Calculated properties

[r2SCAN meta-GGA] Cu5Co3Ca (No. 191) (remark: the magnetic order is undecided): net magnetic moment = 0.63 μB per atom
[r2SCAN meta-GGA] Sc2IrO5 (P-1) (remark: the magnetic order is undecided): net magnetic moment = 0.12 μB per atom
[r2SCAN meta-GGA] Hg3Pt (No. 129): net magnetic moment = 0.00 μB per atom
[r2SCAN+U] LuMnF6 (I4/mmm): net magnetic moment = 0.00 μB per atom
[r2SCAN meta-GGA] marcasite LiO2 (Pnnm): net magnetic moment = 0.00 μB per atom
[r2SCAN meta-GGA] PdY3H5 (No. 47): net magnetic moment = 0.00 μB per atom
[r2SCAN meta-GGA] Mo2Nb2Ba3O12 (No. 43): net magnetic moment = 0.00 μB per atom
[r2SCAN meta-GGA] ZrOS (No. 198): net magnetic moment = 0.00 μB per atom
[r2SCAN+rVV10] Ni2TeS2 (No. 31): net magnetic moment = 0.00 μB per atom
[r2SCAN meta-GGA] Sn3Hf5Ba (No. 123) (remark: the magnetic order is undecided): net magnetic moment = 0.11 μB per atom
[r2SCAN meta-GGA] Ti3CoB (Pm-3m): net magnetic moment = 0.37 μB per atom
[r2SCAN meta-GGA] Mn2Ti3N5 (Immm): net magnetic moment = 0.00 μB per atom
[r2SCAN meta-GGA] PdNi4Co4 (No. 139): net magnetic moment = 1.19 μB per atom
[r2SCAN+rVV10] MgGe2Se5 (P21): net magnetic moment = 0.00 μB per atom
[r2SCAN meta-GGA] AlIrMn2 (No. 31): net magnetic moment = 0.07 μB per atom
[r2SCAN meta-GGA] WRu3O8 (No. 71): net magnetic moment = 0.00 μB per atom
[r2SCAN meta-GGA] Cd8O7Te (Fm-3m): net magnetic moment = 0.00 μB per atom
[r2SCAN meta-GGA] KBrO3 (No. 160): net magnetic moment = 0.00 μB per atom
[r2SCAN+rVV10] LaSbTe3 (No. 129): net magnetic moment = 0.00 μB per atom
[r2SCAN meta-GGA] TiMg5O6 (No. 164): net magnetic moment = 0.00 μB per atom
[r2SCAN meta-GGA] C14 Fe2Hf (No. 194): net magnetic moment = 1.23 μB per atom [experimental value: Fe2Hf (Fd-3m): net moment = 1.12 μB/atom (at 4.2 K)]
[r2SCAN+U] MnPoO3 (No. 73): net magnetic moment = 0.00 μB per atom
[r2SCAN+rVV10] Sn2SbO6 (P21/c): net magnetic moment = 0.00 μB per atom
[r2SCAN+rVV10] B2O2S (R-3c): net magnetic moment = 0.00 μB per atom
[r2SCAN meta-GGA] Cr8InCu2GdS16 (No. 160): net magnetic moment = 0.00 μB per atom
[r2SCAN meta-GGA] TlPtFrSb2 (No. 63): net magnetic moment = 0.00 μB per atom
[r2SCAN meta-GGA] SbO2 (P-1): net magnetic moment = 0.00 μB per atom
[r2SCAN meta-GGA] Al2GeO5 (No. 15): net magnetic moment = 0.00 μB per atom
[r2SCAN meta-GGA] MgMoO4 (F-43m): net magnetic moment = 0.00 μB per atom
[r2SCAN meta-GGA] RhF2 (No. 14): net magnetic moment = 0.00 μB per atom
[r2SCAN meta-GGA] Li2SiO3 (C2/m): net magnetic moment = 0.00 μB per atom
[r2SCAN meta-GGA] CuCs4Sb3 (No. 4): net magnetic moment = 0.00 μB per atom